First-principles data

## Cl3 Hg1 K1 (space group Pm3̄m, cubic), at 1 GPa
r2SCAN results
cell volume per atom: 28.6 Å3/atom

## Pb1 S5 Sn4 (space group I4/mmm, tetragonal), +0.75% biaxial strain in the (001) plane
PBEsol results
cell volume per atom: 24.4 Å3/atom

## tetragonal perovskite SrTaNO₂
r2SCAN results
cell volume per atom: 12.9 Å3/atom

## Al3NPAs (space group P3m1)
PBEsol results
cell volume per atom: 17.6 Å3/atom

## InAlPAs (space group R3m)
SevenNet-l3i5 (machine-learned potential) results
cell volume per atom: 24.7 Å3/atom

## Hf1 S1 Se1 (space group P3m1, trigonal)
LDA results
cell volume per atom: 21.9 Å3/atom

## TiSiO4 (space group Cmmm), +1% biaxial strain in the (001) plane
PET-OMat-S (machine-learned potential) results
cell volume per atom: 9.5 Å3/atom

## Ca1 Hf2 O6 Sr1 (space group P4/mmm, tetragonal)
SevenNet-0 (machine-learned potential) results
cell volume per atom: 14.0 Å3/atom

## Ba1 Ca1 O6 Ti2 (space group P4/mmm, tetragonal), +1% uniaxial strain along [110]
PET-OMAD-S (machine-learned potential) results
cell volume per atom: 12.0 Å3/atom

## Cr1 P1 S4 (space group C2/m, monoclinic)
optB88-vdW results
cell volume per atom: 20.5 Å3/atom
expt.: Cr1 P1 S4 (C2): volume = 20.16 Å³/atom (diffraction)

## Cd2SeTe (space group R3m)
PET-OMat-S+D3(BJ) (machine-learned potential) results
cell volume per atom: 31.6 Å3/atom

## Na1 O6 Sr1 Ta2 (space group Cmmm, orthorhombic)
LAK results
cell volume per atom: 12.9 Å3/atom

## Al4 Mg1 O8 Zn1 (space group F4̄3m, cubic), +0.75% biaxial strain in the (111) plane
rigid-ion Morse (force field) results
cell volume per atom: 9.4 Å3/atom

## PtNiGe2 (space group Pmn21), -1% biaxial strain in the (001) plane
PBEsol results
cell volume per atom: 14.7 Å3/atom

## FeCoNi (space group Imm2), +1.5% uniaxial strain along [010]
LDA results
cell volume per atom: 10.2 Å3/atom

## Ge5SiN8 (space group I-4), -3% biaxial strain in the (001) plane
PBE results
cell volume per atom: 11.0 Å3/atom

## Mo3 Nb1 S8 (space group Imm2, orthorhombic), -0.5% biaxial strain in the (001) plane
PBE+D3(BJ) results
cell volume per atom: 17.3 Å3/atom

## As6 Ga2 In5 P1 (space group R3m, rhombohedral)
GFN1-xTB (tight binding) results
cell volume per atom: 26.1 Å3/atom

## Na3 Nb1 O8 (space group I4̄2m, tetragonal)
PBE results
cell volume per atom: 13.1 Å3/atom

## Ba3SiS (space group P3m1), at 2 GPa
r2SCAN results
cell volume per atom: 35.2 Å3/atom

## Cd1 S5 Zn4 (space group P3m1, trigonal), +2% biaxial strain in the (0001) plane
Stillinger-Weber (force field) results
cell volume per atom: 21.2 Å3/atom

## Al2 Ga1 N3 (space group P3m1, trigonal), +1.5% biaxial strain in the (10-10) plane
PBE results
cell volume per atom: 11.3 Å3/atom

## Al1 Au1 (space group R3̄m, rhombohedral)
r2SCAN+D3(BJ) results
cell volume per atom: 16.4 Å3/atom

## Pb2HfTiO6 (space group P4mm)
PBEsol results
cell volume per atom: 13.3 Å3/atom